DFT results

Q: What does PBE+D3(BJ) give for alpha-TiCl<sub>3</sub>?
A: The atomic volume is 22.5 A^3/atom.
Experiment gives it a volume of 24.04 Å³/atom (diffraction).

Q: What does r2SCAN give for the (100) surface of Al3PAs2 in I-4m2 (4.0 Å film)?
A: The conduction band minimum below the vacuum level is 3.68 eV.

Task: estimate the r2SCAN result for La<sub>3</sub>Y<sub>3</sub>Nb<sub>2</sub>O<sub>14</sub> in Pm, no. 6.
Answer: crystallographic density D<sub>x</sub> 5.897 g/cm³, mean nearest-neighbor separation 2.106 angstrom, lattice constant a 6.539 angstrom, lattice parameter b 7.645 angstrom, c 6.570 angstrom and lattice angle β of the conventional cell 110.4 deg

Task: estimate the PBE result for neutral Si on the Ge site (SiGe) in Sn<sub>2</sub>GeSi in P-4m2, no. 115 (cell size N<sub>atoms</sub> = 32).
Answer: calculated HOMO-LUMO gap 0.000 eV

Task: estimate the PBE result for body-centered cubic K(111) surface (film thickness 12.1 Å).
Answer: workfunction 2.26 eV
Experimentally, K (Im-3m) has a work function of 2.3 eV.

Task: estimate the HSE06@PBE result for BiSb(11-20) surface in R3m, no. 160 (film thickness 9.0 Å).
Answer: IP 4.47 eV

Q: What does PBE give for a substitutional Hf impurity at the W site (HfW) in TaWN<sub>2</sub> in Pmm2, no. 25 (doped with 25% Hf, biaxially strained by +1% in the (010) plane ({11-20} in parent hexagonal indices))?
A: The mean density of states in a window of roughly ±0.4 eV centred on E<sub>F</sub> is 0.270 states/eV per atom.

Q: What does PBEsol give for InGaAlAs<sub>3</sub>(010) surface in Imm2, no. 44 (film thickness 6.2 Å) (remark: doubtful: it includes the strain energy of another functional's geometry)?
A: The surface energy γ is 0.71 J/m^2.

Task: estimate the PBEsol result for a neutral Ga vacancy (VGa) (site 2 of 4) in Ga<sub>2</sub>AlAs<sub>3</sub> in P1, no. 1 (pure-element reservoirs, 24-atom supercell) (remark: doubtful).
Answer: energy of formation 3.27 eV

Task: estimate the PBE result for Mn<sub>2</sub>Ru<sub>3</sub>(001) surface in Immm, no. 71 (film thickness 19.9 Å) (remark: not the ground state).
Answer: workfunction 4.30 eV

Q: What does r2SCAN give for a substitutional In impurity at the Si site (InSi) (site 4 of 4) in MoSi<sub>2</sub>C<sub>3</sub> in P3m1, no. 156 (dopant: In, 25%)?
A: The mean density of states in a window of roughly ±0.4 eV centred on E<sub>F</sub> is 0.344 states/eV per atom.

Q: What does PBE give for a neutral Ge vacancy (VGe) (site 3 of 3) in Ge<sub>3</sub>Si<sub>3</sub>N<sub>8</sub> in Pm, no. 6 (pure-element reservoirs, 28-atom supercell)?
A: The energy of formation is 8.79 eV.

Task: estimate the PBEsol result for RuCoPtNi in P4mm, no. 99.
Answer: mean density of states in a window of roughly ±0.4 eV centred on E<sub>F</sub> 1.310 states/eV per atom, spin polarisation near the Fermi level -13.08 % and maximum local spin moment 1.062 μ_B

Task: estimate the LDA result for RbNaF<sub>2</sub> in P4/mmm, no. 123.
Answer: atomic volume 17.3 A^3/atom

Q: What does PBE+D3(BJ) give for a sheet of Bi2Te3 in R-3m (2 layers)?
A: The conduction band minimum below the vacuum level is 4.41 eV.
Experiment gives Bi2Te3 (R-3m) an electron affinity of 5.2 eV.

Task: estimate the r2SCAN+D3(BJ)-ATM result for DyLaRu<sub>6</sub>B<sub>3</sub>C in P-6m2, no. 187.
Answer: mean density of states in a window of roughly ±0.4 eV centred on E<sub>F</sub> 0.795 states/eV per atom, spin polarisation near the Fermi level -28.56 % and maximum local spin moment 4.791 μ_B

Task: estimate the PBEsol result for SiGe in C2/c, no. 15.
Answer: lattice constant a 7.859 angstrom, lattice parameter b 7.858 angstrom and c 6.800 angstrom

Q: What does LAK give for the neutral H interstitial (H<sub>i</sub>) in AlB<sub>3</sub>N<sub>4</sub> in Pm, no. 6 (pure-element reservoirs, 32-atom supercell) (remark: doubtful: it includes the strain energy of another functional's geometry)?
A: The energy of formation is 3.49 eV.

Task: estimate the LDA result for PbF<sub>2</sub>(111) surface in Fm-3m, no. 225 (film thickness 13.8 Å).
Answer: calculated direct band gap 4.200 eV
In the lab, bulk PbF2 (CaF2 type, Fm-3m) shows a band gap of 5.0 eV (approximate).

Task: estimate the LDA result for a 2D sheet of Bi<sub>2</sub>Te<sub>2</sub>S in R-3m, no. 166 (thickness of 3 layers).
Answer: IP 5.26 eV

Q: What does PET-OMat-S+D3(BJ) (machine-learned potential) give for WMoSe<sub>3</sub>Te in Pmn2<sub>1</sub>, no. 31?
A: The VRH shear modulus G is 35.14 GPa, the Young's modulus E in the Hill approximation is 87.39 GPa and the ν<sub>H</sub> is 0.244.

Q: What does PBE give for Ti4CN in Cmmm?
A: The calculated bandgap energy is 0.00 eV.

Q: What does LDA give for the neutral F interstitial (F<sub>i</sub>) in CdHgS<sub>2</sub> in R3m, no. 160 (pure-element reservoirs, 28-atom supercell) (remark: doubtful: it includes the strain energy of another functional's geometry)?
A: The energy of formation is -1.82 eV.

Q: What does MACE-MPA-0 (machine-learned potential) give for a substitutional Pb impurity at the Sr site (PbSr) in cubic SrTiO<sub>3</sub> in Pm-3m, no. 221 (1 of 7 replaced)?
A: The substitution energy is 4.19 eV.